Ba₂SrFeO₆ (Fm3̄m, #225)
functional: optB88-vdW
ΔHf: -2.55 eV/atom

oxygen difluoride (Pnma, #62), at 2 GPa
functional: rev-vdW-DF2
atomic volume: 12.1 Å3/atom

PtAuO₂ (P2/m, #10)
functional: DFT (PBEsol)
atomic volume: 14.0 Å3/atom

orthorhombic AgCNS (Pnnm, #58), +2% uniaxial strain along [001]
functional: DFT (PBEsol)
atomic volume: 19.7 Å3/atom
measured: unstrained AgCNS (Pnnm): volume 20.16 Å³/atom (diffraction)

NiSc₂S₄ (Fd3̄m, #227)
functional: DFT (PBEsol)
remark: not the ground state
theoretical density: 3.444 g/cm^3
mean nearest-neighbor separation: 2.316 Å
unit cell dimension a: 10.22 Å
average of the 6 shortest interatomic distances from the Sc site: 2.550 Å

Cs₂Li₄UO₆ (P3̄m1, #164)
functional: PBEsol+U+D3(BJ)
remark: doubtful
me*: 4.66 m0

Sc₆TiV₃Ag₂ (I4mm, #107)
functional: MACE-MPA-0 (machine-learned potential)
remark: not the ground state
atomic volume: 19.8 Å3/atom

Zr₅Au₃ (P4/mmm, #123)
functional: MACE-MPA-0 (machine-learned potential)
ΔHf: -0.43 eV/atom

Zn₂CuGaSe₄ (Pmm2, #25)
functional: MACE-MPA-0 (machine-learned potential)
ΔE relative to the I4̄2m configuration: 43.54 meV per atom

Ti₂NiZn₅ (I4/mmm, #139), -1% biaxial strain in the (110) plane
functional: HSE06 hybrid DFT
calculated VBM–CBM gap: 0.00 eV

rock-salt vanadium nitride, on the lattice of TiN
functional: r2SCAN meta-GGA
density of states N(E) averaged over approximately EF ± 0.2 eV: 0.987 states/eV per atom
average Fermi velocity: 2.885 10⁵ m/s
spin polarization around the Fermi energy: 71.02 %
largest on-site spin moment: 1.461 Bohr magnetons

CaNiSi2 (P63/mmc), +2% uniaxial strain along [0001]
functional: PET-OMAD-S (machine-learned potential)
atomic volume: 17.2 Å3/atom

Sr₄Zr₃O₁₀ (I4/mmm, #139)
functional: rigid-ion Morse (force field)
remark: without LO-TO splitting
highest-frequency Γ mode without LO–TO splitting: 886 1/cm

Pt₂Ge₃ (P3̄m1, #164)
functional: vdW-DF3-opt1
remark: without LO-TO splitting
highest-frequency Γ mode without LO–TO splitting: 188 1/cm

HfVNi₄ (Pmmn, #59), on the lattice of VMoNi4
functional: mTASK
calculated VBM–CBM gap: 0.00 eV

La₂RhPdB₂N₂ (P4̄m2, #115)
functional: HSE12
calculated VBM–CBM gap: 0.00 eV

Pb₂Hg₂SSe₃ (R3m, #160)
functional: HSE06 hybrid DFT
unit cell dimension a: 4.314 Å
c-axis lattice parameter: 49.23 Å
theoretical density: 6.809 g/cm^3
mean nearest-neighbor separation: 2.728 Å

NbVCl₆ (Fm3̄m, #225)
functional: DFT (PBEsol)
density of states N(E) averaged over approximately EF ± 0.2 eV: 0.567 states/eV per atom
spin polarization around the Fermi energy: -36.17 %
largest on-site spin moment: 1.971 Bohr magnetons

Tl₂PbBr₄ (C2/m, #12), -2.4% uniaxial strain along [100]
functional: HSE06 hybrid DFT
calculated VBM–CBM gap: 2.95 eV

Y₂InC (P6₃/mmc, #194)
functional: SevenNet-l3i5 (machine-learned potential)
shear modulus (VRH average): 39.19 GPa
Hill-averaged Young's modulus: 100.5 GPa
C11: 135.4 GPa
C12: 63.24 GPa
C13: 41.51 GPa
C33: 131.0 GPa

In₅AlN₄P₂ (P3m1, #156), +2% uniaxial strain along [11-20]
functional: PET-OMat-S (machine-learned potential)
strain-induced change in total energy: 1.825 meV per atom
uniaxial stress σ (positive in tension): 1.670 GPa

SnGeAs₄Se₈, nanosheet
functional: DFT-LDA
ΔHf: -0.15 eV/atom

D022 Pd₃In
functional: HSE12s
density of states N(E) averaged over approximately EF ± 0.2 eV: 0.256 states/eV per atom
average Fermi velocity: 9.980 10⁵ m/s
shear modulus (VRH average): 45.49 GPa
Hill-averaged Young's modulus: 124.1 GPa
C11: 200.4 GPa
C12: 109.2 GPa

C₇H₇IN₂S (P1̄, #2), at 2 GPa
functional: r2SCAN+rVV10+SOC
calculated VBM–CBM gap: 3.19 eV

SrGaTaO₅ (C2/c, #15), -1.5% uniaxial strain along [010]
functional: HSE06 hybrid DFT
longest Ga bond length in the first coordination shell: 1.840 Å
avg. transverse strain εT: 0.469 %

ZnHgSSe (P2/m)
functional: DFT (PBEsol)
atomic volume: 19.6 Å3/atom

RbKAuP (P21/m)
functional: r2SCAN meta-GGA
directionally averaged hole effective mass (harmonic mean): 1.633 m0

Ta₃NbO₁₀ (Cm, #8), at 4 GPa
functional: evGW0@r2SCAN
calculated minimum direct energy gap: 3.468 eV

MgFe₂Pd₉ (I4/mmm, #139), I4/mmm order with 56% unlike pairs
functional: r2SCAN meta-GGA
theoretical density: 10.35 g/cm^3
mean nearest-neighbor separation: 2.717 Å
unit cell dimension a: 5.499 Å
c-axis lattice parameter: 23.21 Å

MgCdHg2Se4 (P3m1), P3m1 order with 40% unlike pairs
functional: HSE06 hybrid DFT
unit cell dimension a: 4.334 Å
c-axis lattice parameter: 14.08 Å
theoretical density: 6.190 g/cm^3
mean nearest-neighbor separation: 2.637 Å

Mo₂Ag₃Co₃ (Amm2, #38)
functional: DFT (PBEsol)
atomic volume: 14.0 Å3/atom

C40 titanium disilicide (P6₂22, #180)
functional: MS-B86bl
density of states N(E) averaged over approximately EF ± 0.2 eV: 0.380 states/eV per atom